compound	space group	case	expt.	theory	remark	result
RbNbAsO5Cl	P4/nmm	neutral Cl vacancy, 36-atom cell	-	PBEsol+DMFT	-	highest long-lived on-site d-electron moment in the paramagnetic (PM) phase 0.946 μB; maximum instantaneous local moment of a d shell 1.589 μB
BaLaTi2O5	P4/mmm	-	-	r²SCAN+SOC	-	DOS within ~0.4 eV of EF 0.358 states/eV per atom
Bi2STeI2	Pm	-	-	HISS+SOC	-	calculated Eg 0.99 eV
TiPtSi2	Pmn2_1	-	-	DFT (r2SCAN)	-	DOS within ~0.4 eV of EF 0.430 states/eV per atom
Mg2CdZn2S5	I-4m2	-	-	AM05	-	electron effective mass m* 0.20 m_0
Al3In2GaSe6	Cm	-	-	r²SCAN+D3(BJ)	-	formation energy -0.75 eV per atom
CaPd2Au4	I4/mmm	-	-	DFT (PBEsol)	-	V/N 18.0 Å³ per atom
Ag2Cu3	P4_2/m	neutral Ag antisite on the Cu site (next to 6 Ag and 6 Cu), 30-atom cell, Ag-rich	-	MACE-MPA-0 (machine-learned potential)	-	energy of formation 0.23 eV
chalcopyrite cadmium germanium diphosphide	-	substitutional As on the P site, 1 in 16	undoped CdGeP2 (I-42d): band gap = 1.8 eV	DFT (PBEsol)	-	calculated largest gap near EF 0.727 eV; calculated energy of the lowest unoccupied state relative to the highest occupied state 0.727 eV
BaCa2Au2	Cmc21	(110) surface, 8.3 Å film	-	mBEEF	doubtful	DOS within ~0.2 eV of EF 0.771 states/eV per atom
TaSi2C3	Cm	substitutional W on the Ta site (site 2 of 2), 1 in 6	-	r²SCAN+SOC	-	DOS within ~0.4 eV of EF 0.231 states/eV per atom
SrMg11Pt	P-1	neutral Sr-on-Mg antisite (next to 8 Mg and 2 Pt), 26-atom cell, from the pure elements	-	DFT (PBEsol)	-	energy of formation 1.24 eV
(001) AuAg3 surface	Cmcm	9.4 Å film	-	rMS-RPBEl	-	DOS within ~0.2 eV of EF 0.246 states/eV per atom
strontium aluminum niobate	Fm-3m	substitutional P on the O site, 1 in 24	-	hybrid DFT (HSE06)	-	calculated largest gap near EF 1.793 eV; calculated energy of the lowest unoccupied state relative to the highest occupied state 0.677 eV; total magnetization of the cell 1 μB; largest single-site spin moment (m_max) 0.330 μB
LiSbF6	R-3	(10-10) surface, 4.5 Å film	-	PBEsol+D3(BJ)	-	calculated direct gap Eg,dir 1.166 eV
Cs4ZnAs2	R-3m	(11-20) surface, 15.4 Å film	-	hybrid DFT (HSE06)	-	surface energy σ 0.22 J m-2
Hf2VSe3Te3	Cm	-	-	HSE06+D3(BJ)	-	net magnetization 0.17 μ_B/atom
FeRhCo2N	P2/m	substitutional O on the N site, 1 in 6	-	hybrid DFT (HSE06)	-	DOS within ~0.4 eV of EF 0.245 states/eV per atom; spin polarisation in the vicinity of the Fermi level -71.48 %; total magnetization of the cell 46.26 μB; largest single-site spin moment (m_max) 3.384 μB
KYSiSe4	P2_1	-	-	DFT (PBEsol)	-	formation energy -1.23 eV per atom
In2Ga2SSe3	Pm	two-dimensional structure, 1 layer	-	r²SCAN+D3(BJ)	-	calculated Eg 2.10 eV
elemental bismuth	P6_3/mmc	-	-	hybrid DFT (HSE06)	doubtful	DOS within ~0.2 eV of EF 0.384 states/eV per atom; average electron speed at the Fermi level 2.902 10⁵ m/s
molybdenum(IV) telluride	-	substitutional Al on the Mo site in a sheet, 1 in 12	-	r²SCAN+D3(BJ)-ATM	-	ionization potential 5.00 eV
In5Sb3S3	Pmm2	-	-	DFT (r2SCAN)	-	V/N 33.3 Å³ per atom
Sr3MgN	Pm-3m	O substituting for N, 1 in 8	-	DFT (r2SCAN)	doubtful	substitution energy E_sub -4.16 eV
Cr3CN	Cmcm	substitutional P on the N site, 1 in 6	-	PBEsol+DMFT	-	highest long-lived on-site d-electron moment in the paramagnetic (PM) phase 0.437 μB; maximum instantaneous local moment of a d shell 2.015 μB
Pt3Te8	R-3	-	-	DFT (PBEsol)	-	lowest optical phonon frequency at Γ (imaginary shown as negative) 47.70 cm-1
(10-10) Ag5Cu4 surface	P31m	16.5 Å film	-	hybrid DFT (HSE06)	-	vacuum work function 4.09 eV
(0001) VCo2Ni surface	R-3m	6.0 Å film	-	DFT (PBEsol)	doubtful	DOS within ~0.2 eV of EF 1.079 states/eV per atom; spin polarisation in the vicinity of the Fermi level -69.15 %; largest single-site spin moment (m_max) 1.091 μB
(001) MgAgF4 surface	P2_1/c	5.4 Å film	-	TASK	-	calculated Eg 0.00 eV
orthorhombic palladium disulfide	Pbca	two-dimensional structure, 1 layer	-	r²SCAN+rVV10	-	CBM depth below vacuum 4.31 eV
Sr2ZnGeN	P21/m	(010) surface, 7.5 Å film	-	DFT (PBEsol)	-	calculated Eg 0.00 eV
Nb2VIr5	Amm2	-	-	DFT (PBEsol)	-	V/N 14.6 Å³ per atom